Computed values

tetragonal Sr-Sc-Pt compound SrScPt (P4/nmm)
functional: r2SCAN+rVV10
magnetization M: 0.0 μB/atom

tetragonal Tb-Pt-In compound TbPtIn5 (P4/mmm)
functional: r²SCAN
remark: 4f levels left out
theoretical bandgap: 0.0 eV

MoFe2 Laves phase (P63/mmc)
functional: r2SCAN+DMFT at 600 K with a fixed double counting
minimum of the magnetic-ion character at the VBM and at the CBM (DMFT, 0 if gapless or if the gap is set by a wide band): 0.00 %

CuMgInTe3 (Cm)
functional: the RPA on the bulk modulus (on r2SCAN's orbitals)
bulk modulus in the random-phase approximation: 47.1 GPa

cubic Cu3Co3Te2O12 (I213)
functional: r2SCAN+U
formation energy: -1.1 eV atom⁻¹

tetragonal lithium praseodymium antimonide (LiPrSb) (P4/nmm), (111) face
functional: r²SCAN
electron work function: 3.3 eV

orthorhombic Mg5TeSe4 (Immm)
functional: diffusion Monte Carlo on cohesion (with LDA's fixed nodes)
cohesive energy E_coh from diffusion quantum Monte Carlo: 3.46 eV atom⁻¹

Ca2LaRuO6 (Pc)
functional: r2SCAN+rVV10
magnetization M: 0.0 μB/atom

FeTiTaO6 (P42nm)
functional: r2SCAN+U
average volume per atom: 11 Å3/atom

monoclinic LaBi2O4Br (P21/c), start: HSE06
functional: G0W0 from HSE06
smallest direct quasiparticle gap from G0W0 on top of HSE06: 3.99 eV
G0W0 offset of the lowest direct gap above the band gap (HSE06 starting point): 0.08 eV

cubic tantalum nickel carbide (Ta4Ni2C) (Fd-3m), (100) face, NM calculation
functional: r²SCAN
surface energy: 3.3 J/m²

CoPd4 (I4/mmm)
functional: r²SCAN
formation energy: 0.0 eV atom⁻¹

cubic RbGeI3
functional: HSE
theoretical smallest direct gap: 0.77 eV

Ba5Bi2Te2S6 (P-3m1)
functional: r2SCAN+rVV10
magnetization M: 0.0 μB/atom

wurtzite MgTe (P63mc)
functional: r2SCAN+rVV10
shear modulus of elasticity: 13 GPa
Young modulus: 34 GPa

MnV2O5 (Cmcm)
functional: r2SCAN+U
theoretical bandgap: 2.0 eV

monoclinic Cu2MgSiSeS3 (Cm)
functional: DD-r2SCANH with spin-orbit coupling
theoretical bandgap: 3.1 eV

Hf3CuSi3 (C2/m), (001) surface
functional: r²SCAN
surface energy: 1.9 J/m²

tetragonal thallium mercury tin telluride (Tl2HgSnTe4) (I-42m)
functional: HSE
average volume per atom: 34 Å3/atom
lab value: volume = 31.54 Å³/atom (175 K, diffraction)

HfTa2B6 (P6/mmm)
functional: r²SCAN
average volume per atom: 9 Å3/atom

tetragonal zinc beryllium telluride (ZnBe3Te4) (I-42m)
functional: HSE
theoretical bandgap: 2.7 eV

IrSn2 (Fm-3m)
functional: the relaxation of a second structure type (r2SCAN)
theoretical Eg^KS(rutile phase) − Eg^KS(initial phase): 0.00 eV
volume change on transformation to the rutile structure: 15.2 %

trigonal barium strontium oxide (BaSr2O3) (P-3m1)
functional: r²SCAN
theoretical density: 5.40 g/cm3
formation energy ΔEcp relative to the most competing phases: 20 meV per atom
cohesive energy Ec: 5.24 eV atom⁻¹

monoclinic strontium bismuth ruthenium oxide (Sr2BiRuO6) (C2/m)
functional: r²SCAN
theoretical bandgap: 0.7 eV